First-principles data

We ran PET-OMat-S (machine-learned potential) on Ag3Ni (space group P4/mmm, tetragonal) (remark: without LO-TO splitting) and found that its highest optical phonon frequency at Γ is 204 cm-1. When C5H4N2O2 (space group P21/m, monoclinic) (at a pressure of 3 GPa) is calculated with HSE06+D3(BJ) (remark: without LO-TO splitting), the highest optical phonon frequency at Γ is 3332 cm-1. When In3S4 (space group C2/m, monoclinic) is calculated with PET-OMat-S (machine-learned potential) (remark: without LO-TO splitting), the highest optical phonon frequency at Γ is 254 cm-1. We ran DFT-LDA on Fe2In3 (space group P-3m1) (remark: without LO-TO splitting) and found that its highest optical phonon frequency at Γ is 250 cm-1. When HfLiScSe4 (space group Imma, orthorhombic) is calculated with MACE-MPA-0+D3(BJ) (machine-learned potential) (remark: without LO-TO splitting), the highest optical phonon frequency at Γ is 358 cm-1. We ran PET-OMAD-S (machine-learned potential) on Cd5S2Se2Te (space group C2/m) (remark: without LO-TO splitting) and found that its highest optical phonon frequency at Γ is 232 cm-1. When Mg4S2SeTe (space group P3m1) (-1% biaxial strain in the (0001) plane) is calculated with GGA-PBEsol (remark: without LO-TO splitting), the highest optical phonon frequency at Γ is 362 cm-1. We ran r²SCAN on Ba3In2O5Se (space group P4/mmm, tetragonal) (remark: without LO-TO splitting) and found that its highest optical phonon frequency at Γ is 692 cm-1. We ran DFT-LDA on urea (CH4N2O) (space group P-421m, tetragonal) (remark: without LO-TO splitting) and found that its highest optical phonon frequency at Γ is 3355 cm-1. In experiments on CH4N2O (P-421m), the highest zone-centre phonon is 3453 cm⁻¹ (film, FTIR transmission). We ran SevenNet-0 (machine-learned potential) on LiSc2NbO6 (space group P21/c) (remark: without LO-TO splitting) and found that its highest optical phonon frequency at Γ is 731 cm-1. When CuGa3As2Se2 (space group P-4m2) is calculated with GGA-PBEsol (remark: without LO-TO splitting), the highest optical phonon frequency at Γ is 270 cm-1. When PRh6Sn3Sr (space group P-6m2, hexagonal) is calculated with PET-OMAD-S (machine-learned potential) (remark: without LO-TO splitting), the highest optical phonon frequency at Γ is 335 cm-1. We ran HSE on Ba2CoPtSb2 (space group P-6m2, hexagonal) (remark: doubtful; without LO-TO splitting) and found that its highest optical phonon frequency at Γ is 196 cm-1. When Ta4Pt3 (space group P6/mmm) is calculated with EAM (force field) (remark: without LO-TO splitting), the highest optical phonon frequency at Γ is 209 cm-1. We ran MACE-MPA-0 (machine-learned potential) on B4Cr2V (space group Immm, orthorhombic) (remark: without LO-TO splitting) and found that its highest optical phonon frequency at Γ is 868 cm-1. We ran PET-OMat-S (machine-learned potential) on Co3Ga2Ge2 (space group R-3m, rhombohedral) (remark: without LO-TO splitting) and found that its highest optical phonon frequency at Γ is 259 cm-1. When O4Pb2Ta (space group I4/mmm, tetragonal) is calculated with GGA-PBEsol (remark: without LO-TO splitting), the highest optical phonon frequency at Γ is 582 cm-1. We ran PET-OMat-S (machine-learned potential) on CaCuZnGe2 (space group I-4m2) (remark: without LO-TO splitting) and found that its highest optical phonon frequency at Γ is 243 cm-1. When TaZn3 (space group P-6m2, hexagonal) is calculated with HSE (remark: without LO-TO splitting), the highest optical phonon frequency at Γ is 218 cm-1. When AuCo2CuSn4 (space group P-3m1, trigonal) is calculated with HSE (remark: without LO-TO splitting), the highest optical phonon frequency at Γ is 245 cm-1. When Ba2C6Ir (space group Fm-3m, cubic) is calculated with MACE-MPA-0 (machine-learned potential) (remark: without LO-TO splitting), the highest optical phonon frequency at Γ is 936 cm-1. We ran GGA-PBEsol on SrCo3O4 (space group Cmmm) (remark: without LO-TO splitting) and found that its highest optical phonon frequency at Γ is 616 cm-1. When Cu6Pb (space group R-3m) is calculated with MACE-MPA-0 (machine-learned potential) (remark: without LO-TO splitting), the highest optical phonon frequency at Γ is 202 cm-1. We ran GGA-PBEsol on Li2MgSnTe4 (space group I-4, tetragonal) (remark: without LO-TO splitting) and found that its highest optical phonon frequency at Γ is 332 cm-1.